Calculated properties

According to rev-vdW-DF2, 1T-TaSe2 (-2% axial strain in the [1-100] direction) has a V/N of 21.9 Å³ per atom. In the lab, unstrained TaSe2 (P63/mmc) shows a volume of 21.58 Å³/atom (diffraction).
According to r2SCAN meta-GGA, CdAlAsSe in R3m, #160 (biaxially strained by -2% in the (0001) plane) has an E_strain of 8.241 meV per atom and a ⟨σ_∥⟩ (tension positive) of -2.557 GPa.
At the SevenNet-0 (machine-learned potential) level, Nb2W3Co4 in P-3m1 shows a V/N of 14.2 Å³ per atom.
At the DFT (PBEsol) level, CaTaVO6 (calcium tantalum vanadium oxide) in Cm, #8 (remark: doubtful: the cell and its end members may not have kept one structure) shows a formation energy referenced to the C2/m phases of CaV2O6 and CaTa2O6 of 16.77 meV per atom.
At the HSE06 hybrid DFT level, Re3Si (rhenium silicide) in Pm-3n, #223 shows a calculated bandgap of 0.00 eV.
At the HSE06 hybrid DFT level, BaAl2PtSi (barium aluminum platinum silicide) in I4mm, #107 shows a density of electronic states g(E) within roughly 0.2 eV on either side of the Fermi level of 0.354 states/eV per atom.
At the optB88-vdW level, W3MoAl2C2 (tungsten molybdenum aluminum carbide) in P3m1, #156 (remark: doubtful: it includes the strain energy of another functional's geometry) shows a heat of formation of -0.06 eV/atom.
At the r2SCAN meta-GGA level, CaHfGeO5 in C2/c, #15 (biaxially strained by +2% in the (001) plane) (remark: without LO-TO splitting) shows a highest Γ-point phonon frequency of 859 cm-1.
At the DFT (PBEsol) level, YIrCoSi2 (yttrium iridium cobalt silicide) in I-4m2, #119 shows an in-plane ρ_0 × λ (⊥ c) of 19.35 10⁻¹⁶ Ω m², a ρλ product along [001] of 10.93 10⁻¹⁶ Ω m², a Poisson's ratio (Voigt–Reuss–Hill average) of 0.250, a polycrystalline P-wave velocity of 6.011 km/s, a speed of sound (shear waves, polycrystal) of 3.469 km/s and a Debye temperature Θ_D from the average sound velocity of 462.3 K.
At the r2SCAN meta-GGA level, NaRuF6 in P312 shows a heat of formation of -2.32 eV/atom.
At the DFT (PBEsol) level, RbCa2TaO5 (rubidium calcium tantalum oxide) in Immm, #71 shows a V/N of 14.4 Å³ per atom.
At the HSE06 hybrid DFT level, Mg3Zn3S2Te3Se in Cm (+2% uniaxial strain along [010]) shows a calculated lowest direct bandgap of 2.539 eV.
According to r2SCAN meta-GGA, WTa2S2Se4 in Cm, #8 (remark: doubtful: the gap is so narrow that the bands may be crossed or inverted) has a calculated bandgap of 0.13 eV.
At the DFT-LDA level, Lu6Pb3O2 in I4/mmm shows a softest optical mode frequency at q = 0 (negative if unstable) of 36.14 cm-1.
At the PBEsol+DMFT level, NiSb2 in Fm-3m shows a max. long-lived d moment (PM state) of 0.039 μB, a max. instantaneous d moment of 0.965 μB and a quasiparticle mass renormalization of 1.153.
At the MACE-MPA-0 (machine-learned potential) level, RbIBr2 in P63/mmc (remark: without LO-TO splitting) shows a highest Γ-point phonon frequency of 223 cm-1.
According to MACE-MPA-0 (machine-learned potential), CaS2 (calcium sulfide) in C2/c, #15 has a softest optical mode frequency at q = 0 (negative if unstable) of 85.94 cm-1.
At the r2SCAN+D3(BJ) level, YAlO3 in Pnma (+2.4% uniaxial strain along [100], other dimensions held) (remark: without LO-TO splitting) shows a highest Γ-point phonon frequency of 720 cm-1.
At the DFT-LDA level, intermetallic Y6Ru4AgAu in I4/mmm, #139 (remark: doubtful: it includes the strain energy of another functional's geometry) shows a heat of formation of -0.42 eV/atom.
According to HISS, HfZr2S2Se4 in P3m1, #156 has a calculated bandgap of 1.29 eV.
At the r2SCAN0 level, LiCdPO4 in I-4, #82 shows a calculated lowest direct bandgap of 6.838 eV.
At the DFT (PBEsol) level, YLuTaAsO8 in I-4m2, #119 shows a heat of formation of -2.79 eV/atom.
According to r2SCAN meta-GGA, AgTaO3 (silver tantalum oxide) in C2/m, #12 (biaxially strained by +1.6% in the (010) plane) (remark: without LO-TO splitting) has a highest Γ-point phonon frequency of 915 cm-1.
According to GFN1-xTB (tight binding), InAl3P3Bi in P3m1, #156 (remark: without LO-TO splitting) has a highest Γ-point phonon frequency of 365 cm-1.
According to SevenNet-0 (machine-learned potential), Hf2IrSi2 (hafnium iridium silicide) in Immm, #71 has a compression modulus of 180 GPa.
According to HSE06 hybrid DFT, Ga2S2Te in Cc (-3% uniaxial strain along [100]) (remark: doubtful: two programs disagree under PBEsol) has a mean nearest-neighbour distance of 2.316 Å, a minimum first-shell coordination distance d_min of S of 2.212 Å and a maximum distance from S to its first-shell neighbors of 2.352 Å.
According to DFT-LDA, Ga2PSb in R3m, #160 (biaxially strained by +1.2% in the (0001) plane) has an E_strain of 3.111 meV per atom and a ⟨σ_∥⟩ (tension positive) of 1.692 GPa.
According to optPBE-vdW, intermetallic Nb2NiAl8 in P4/mmm, #123 has a V/N of 15.8 Å³ per atom.
According to r2SCAN+D3(BJ)-ATM, Zr3GeO8 in I-42m, #121 (biaxially strained by +2% in the (110) plane) has a calculated lowest direct bandgap of 4.731 eV.
According to mBEEF, Zn6SSe5 in P3m1, #156 has a calculated bandgap of 2.14 eV.
At the rev-vdW-DF2 level, intermetallic TiZr2Zn3 in P4/mmm, #123 shows a density of electronic states g(E) within roughly 0.4 eV on either side of the Fermi level of 0.646 states/eV per atom.
At the r2SCAN meta-GGA level, Pb2SeTe in R-3m, #166 shows a V/N of 32.1 Å³ per atom.